Computed values

[GGA-PBEsol] sodium metatantalate (NaTaO3) [R3c]: atomic volume = 12 A^3/atom [expt.: NaTaO3 (Pnma): volume = 12.54 Å³/atom (diffraction)]
[HSE06 hybrid DFT] Sn3Ge5 [P-4m2]: atomic volume = 27 A^3/atom
[PET-MAD-S 1.6+D3(BJ) (machine-learned potential)] magnesium telluride (MgTe) [P42/mnm]: atomic volume = 35 A^3/atom [expt.: MgTe (P63mc): volume = 32.42 Å³/atom (diffraction)]
[PET-OMAD-S (machine-learned potential)] Pt3Ag [I4/mmm]: atomic volume = 15 A^3/atom [expt.: Pt3Ag (Pm-3m): volume = 14.83 Å³/atom (diffraction)]
[optB88-vdW] TaNb2Ru2N5 [P3m1]: atomic volume = 11 A^3/atom
[GFN1-xTB (tight binding)] Si7C [Pmm2], +1.2% strain applied along the [010] axis: atomic volume = 19 A^3/atom
[GGA-PBEsol] Ti5Rh4Al [P4/mmm]: atomic volume = 15 A^3/atom
[GGA-PBEsol] Nb2Mn [I4/mcm]: atomic volume = 16 A^3/atom
[r2SCAN meta-GGA] La4AlGa3 [Cm], -2% biaxial strain in the (001) plane: atomic volume = 28 A^3/atom
[PET-OMat-S (machine-learned potential)] ScZr4 [I4/m]: atomic volume = 23 A^3/atom
[r2SCAN meta-GGA] Ti2Pt2S7Te [Cm]: atomic volume = 21 A^3/atom
[MACE-MPA-0 (machine-learned potential)] Ag2SnSb [R3m]: atomic volume = 25 A^3/atom
[optB88-vdW] BaMgSbH [P3m1]: atomic volume = 26 A^3/atom
[HSE06+D3] C2H6Zn [P21/c] (remark: doubtful: two programs disagree under rVV10): atomic volume = 10 A^3/atom
[SevenNet-l3i5 (machine-learned potential)] AgAcPb2Se4 [I4/mmm]: atomic volume = 29 A^3/atom
[MS2] Ga2BP3 [P3m1]: atomic volume = 18 A^3/atom
[r2SCAN meta-GGA] Ag4C2SO5 [Pm]: atomic volume = 14 A^3/atom
[SevenNet-0+D3(BJ) (machine-learned potential)] Bi2Te2S [C2/m]: atomic volume = 31 A^3/atom [expt.: Bi2Te2S (R-3m): volume = 32.29 Å³/atom (diffraction)]
[MS2] LiZrRhSi [F-43m]: atomic volume = 15 A^3/atom
[rVV10] Ge2S3Se [Cm]: atomic volume = 27 A^3/atom
[r2SCAN meta-GGA] Ag2HgSnS3Se [Cm], -1% strain applied along the [010] axis: atomic volume = 25 A^3/atom
[GGA-PBEsol] MgCdSe2 [R3m]: atomic volume = 27 A^3/atom
[MEAM (force field)] FeCoNi2 [P4/mmm], -1% biaxial strain in the (001) plane: atomic volume = 11 A^3/atom
[GGA-PBEsol] Ba2TaSnO6 [P4/mmm]: atomic volume = 14 A^3/atom